| formula | space group | functional | result | measured |
|---|---|---|---|---|
| orthorhombic CaCo2F8Zn | Cmmm | r2SCAN+U shifted to the HSE06 gap | photon energy hν at the 1 per micron onset of direct absorption 6.58 eV; calculated E_onset − Eg 1.42 eV; photon energy hν at the 10 per micron onset of direct absorption 7.12 eV; direct optical absorption coefficient α at λ = 589 nm 0.00 per μm; maximum theoretical PV efficiency for a 0.5-micrometer-thick absorber (direct absorption only) 0.0 % | - |
| tetragonal AgCa2Ga3Pt4 | P-4m2 | r2SCAN | closest Pt–Ga contact distance 2.43 Å; closest Pt–Ag contact distance 2.68 Å; closest Ca–Pt contact distance 3.09 Å | - |
| V2Ga3 | P4/m | r2SCAN | G-modulus 79.4 GPa; Young's modulus E 196 GPa; Poisson's ratio ν 0.23; crystal density 7.22 g/cm3; bulk modulus under hydrostatic loading 123 GPa; universal elastic anisotropy (AU) 0.41 | - |
| tetragonal GeMnTe4Tl2 | I-42m | r2SCAN+rVV10 | V/N 31.0 A^3/atom | volume 30.70 Å³/atom (175 K, diffraction) |
| KInCr2O8 | R-3 | r2SCAN shifted to the HSE06 gap | real part of the refractive index at 589 nm with the electric field perpendicular to c 2.10; refractive index along the c axis at 589 nm 2.15 | - |
| hexagonal CrSiTi | P-62m | r2SCAN | absolute value of eQV_zz/h at the chromium nucleus 13.4 MHz; highest NQR transition frequency for Cr 6.71 MHz | - |
| monoclinic NiPtSn2Ti2 | Pm | r2SCAN | V/N 18.5 A^3/atom | - |
| hexagonal AsHfPZr | P-6m2 | r2SCAN | G-modulus 84.3 GPa; Young's modulus E 210 GPa; Poisson's ratio ν 0.25; crystal density 8.17 g/cm3; bulk modulus under hydrostatic loading 139 GPa; universal elastic anisotropy (AU) 0.62 | - |
| monoclinic BTeTi3 | P21/m | r2SCAN | interband ε2 at 3 eV 15; interband ε2 at 5 eV 9.0 | - |
| Li3ErSc2Se6 | C2/m | r2SCAN shifted to the HSE06 gap | n(0) 2.56; electronic dielectric constant 6.56; refractive index at 589 nm 2.78; Δn (long-wavelength limit) 0.153; refractive-index anisotropy at 589 nm 0.235; photon energy hν at the 1 per micron onset of direct absorption 3.04 eV | - |
| tetragonal AlCu2GaNi2Zr2 | P-4m2 | r2SCAN | Al-site Vzz -0.06 ×10²¹ V/m²; asymmetry parameter of the electric field gradient at Al 0.00; absolute value of eQV_zz/h at the aluminum nucleus 0.223 MHz; highest NQR transition frequency for Al 0.067 MHz | - |
| orthorhombic Ga3Ti4Zn | Fmmm | r2SCAN | mean net atomic charge of Ti from Bader analysis 0.96 e; mean net atomic charge of Zn from Bader analysis -0.83 e; mean net atomic charge of Ga from Bader analysis -1.01 e | - |